Calculated properties

r2SCAN+rVV10 run on CuAu-I ordered InGaAs2 (space group P-4m2), neutral In vacancy (remark: unsure) finished: change of the net moment by a vacancy = 0.00 μB
r2SCAN meta-GGA run on ZrTi3As2 (space group I4mm), (110) surface finished: adsorption energy of Cl by r2SCAN = -3.42 eV, adsorption energy of OH by r2SCAN = -2.95 eV, adsorption energy of Cl less that of OH by r2SCAN = -0.464 eV
G₀W₀@r2SCAN, with the vacuum from r2SCAN run on (11-1) monoclinic Al2Si2O7 surface (space group C2/c) finished: electron affinity by G0W0 at the most stable face = 1.62 eV, ionisation energy by G0W0 at the most stable face = 10.49 eV
r2SCAN meta-GGA run on monoclinic KC3O4N3 (space group P21/m) finished: density = 1.80 g/cm³, energy above competing phases = 474 meV/atom, cohesive energy = 5.01 eV/atom
r2SCAN meta-GGA run on tetragonal Sc2Au2Sn (space group P4/mbm) finished: density = 9.83 g/cm³, energy above competing phases = 50 meV/atom, cohesive energy = 4.44 eV/atom, states at Fermi level = 0.34 per eV per atom
DD-r2SCANH with spin-orbit coupling run on monoclinic hafnium tungstate (space group C2/c) finished: calculated band gap = 5.89 eV
r2SCAN meta-GGA run on monoclinic MnGa (space group P21) finished: largest atomic moment = 3.52 μB, size of the spin polarisation at Fermi level = 0.00 %
G₀W₀@HSE06 run on rhombohedral BaAl2O(BO3)2 (space group R32), start: HSE06 finished: least direct gap by G0W0 from HSE06 = 8.50 eV, excess of the least direct gap over the band gap by G0W0 from HSE06 = 0.02 eV [lab value: optical gap 6.19 eV]
GGA-PBEsol run on (100) orthorhombic LuRuB2 surface (space group Pnma) finished: surface energy = 2.80 J/m2
r2SCAN meta-GGA run on (110) cubic La2Ni21B6 surface (space group Fm-3m) finished: work function = 4.09 eV
a hydrogen-like model (on r2SCAN+rVV10's band mass) run on tetragonal AgGa2AsSe2 (space group I-4m2), Se_As (remark: a hydrogen-like estimate) finished: defect's donor level by DD-RSH-CAM, below the conduction-band bottom = 0.01 eV, defect's deepest level by DD-RSH-CAM, from the nearer band edge = 0.01 eV
RPA, on RPBE's structures run on (111) L12 Pt3Ga surface finished: adsorption energy of CO in the RPA = -1.41 eV